Computed values

[DFT (r2SCAN)] NaO2 (space group Pa-3): mean atomic volume = 13 Å^3/atom; vs measured: NaO2 (Pnnm): volume 13.53 Å³/atom (diffraction)
[PET-OMat-S (machine-learned potential)] ordered FeGa0.25Al0.75 (space group Pmmm): mean atomic volume = 12 Å^3/atom
[DFT (r2SCAN)] CoTi3Hf3Sb2 (space group P-62m): mean atomic volume = 19 Å^3/atom
[rVV10] BaSe2O5 (space group C2/c): mean atomic volume = 17 Å^3/atom
[SOGGA] CdNaSbS3 (space group C2/c): mean atomic volume = 22 Å^3/atom
[r²SCAN+D3(BJ)] Zn2MgSe3 (space group I-4m2): mean atomic volume = 23 Å^3/atom
[DFT (PBEsol)] Y3GeTe2 (space group P-3m1): mean atomic volume = 27 Å^3/atom
[DFT (PBEsol)] Ir3Co5Rh (space group Imm2) (remark: doubtful): mean atomic volume = 12 Å^3/atom
[DFT (PBEsol)] PtIrRaSe6 (space group P312): mean atomic volume = 29 Å^3/atom
[PET-MAD-S 1.6 (machine-learned potential)] Os2B3 (space group P63/mmc): mean atomic volume = 10 Å^3/atom
[PET-MAD-S 1.6 (machine-learned potential)] SnCsSb (space group C2/m): mean atomic volume = 43 Å^3/atom
[DFT (r2SCAN)] TiMnO4 (space group I-4m2): mean atomic volume = 11 Å^3/atom